| formula | space group | system | functional | result | measured |
|---|---|---|---|---|---|
| SnS | Cc | no spin | r²SCAN+rVV10 | calculated least direct gap 1.43 eV | SnS (alpha-SnS, orthorhombic Pnma): smallest direct gap 1.3 eV (single crystal, 300 K, spectroscopic ellipsometry) |
| Ac<sub>2</sub>Zr<sub>2</sub>O<sub>7</sub> | Fd-3m, no. 227 | - | DFT-HSE06 | calculated least direct gap 5.79 eV; density 7.52 g/cm³; energy above competing phases -74 meV/atom | - |
| Ba<sub>2</sub>HfO<sub>4</sub> | I4/mmm, no. 139 | - | DFT-HSE06 | calculated least direct gap 5.05 eV | - |
| SrTe<sub>2</sub> | I4/mcm, no. 140 | - | DFT-HSE06 | calculated least direct gap 2.07 eV; calculated band gap with spin-orbit coupling 0.83 eV | - |
| CdIn<sub>2</sub>ZrS<sub>6</sub> | I4<sub>1</sub>/amd, no. 141 | - | DFT-HSE06 | calculated least direct gap 1.77 eV | - |
| Gd<sub>3</sub>InO<sub>6</sub> | R-3, no. 148 | - | DFT-HSE06 | calculated least direct gap 5.21 eV; calculated band gap with spin-orbit coupling 4.97 eV | - |
| Sr<sub>3</sub>SnSe<sub>3</sub>S | R3m, no. 160 | - | r²SCAN+rVV10 | calculated least direct gap 0.90 eV | - |
| ZrCl<sub>3</sub> | C2/m, no. 12 | - | DFT-HSE06 | calculated least direct gap 1.46 eV | - |
| Mg<sub>2</sub>Zn<sub>7</sub>Sn<sub>2</sub>TeO<sub>16</sub> | C2, no. 5 | - | DFT-HSE06 | calculated least direct gap 3.32 eV; density 5.88 g/cm³ | - |
| Mg<sub>2</sub>PdO<sub>4</sub> | P1, no. 1 | - | DFT-HSE06 | calculated least direct gap 2.32 eV; calculated band gap with spin-orbit coupling 2.11 eV | - |
| YAlO<sub>3</sub> | Ia-3, no. 206 | - | DFT-HSE06 | calculated least direct gap 6.16 eV | - |
| ZnReSbO7 | P-3, #147 | - | DFT-HSE06 | calculated least direct gap 4.39 eV; calculated band gap with spin-orbit coupling 4.34 eV | - |
| Sr<sub>2</sub>WO<sub>5</sub> | P2<sub>1</sub>/c, no. 14 | - | DFT-HSE06 | calculated least direct gap 4.03 eV; calculated band gap with spin-orbit coupling 4.02 eV; density 5.12 g/cm³; energy above competing phases 90 meV/atom | Sr2WO5 (Pna21): band gap 4.0 eV (powder, UV-vis diffuse reflectance) |
| ordered Ga<sub>0.25</sub>Al<sub>0.75</sub>Sb | R3m, no. 160 | - | DFT-HSE06 | calculated least direct gap 1.32 eV; calculated band gap with spin-orbit coupling 1.10 eV | - |
| La<sub>2</sub>HfO<sub>5</sub> | C2/c, no. 15 | - | DFT-HSE06 | calculated least direct gap 4.92 eV; density 7.34 g/cm³ | - |
| Sr<sub>2</sub>SnGeTe<sub>4</sub> | R-3m, no. 166 | - | DFT-HSE06 | calculated least direct gap 1.68 eV; calculated band gap with spin-orbit coupling 1.58 eV | - |